When Al3Ta (I4/mmm) is measured, the formation enthalpy is -26.1 kcal/mol (298 K).
Task: estimate the SCAN result for D022 Al3Ta (#139).
Answer: formation energy per atom -0.3 eV/atom

Experimentally, YGa2 (P6/mmm) has a volume of 21.10 Å³/atom (diffraction).
Task: estimate the vdW-DF2 result for YGa2 (P6/mmm).
Answer: V/N 23 Å3/atom

When CrPbO4 (P21/c) is measured, the bulk modulus is 57 GPa (powder, 295 K, X-ray diffraction in a diamond cell).
Q: What does r2SCAN, Reuss's bound at 300 K give for CrPbO4 (#14)?
A: The bulk elastic modulus is 40 GPa.

Task: estimate the revTPSS result for monazite-type SrSeO4.
Answer: calculated E_gap 4.0 eV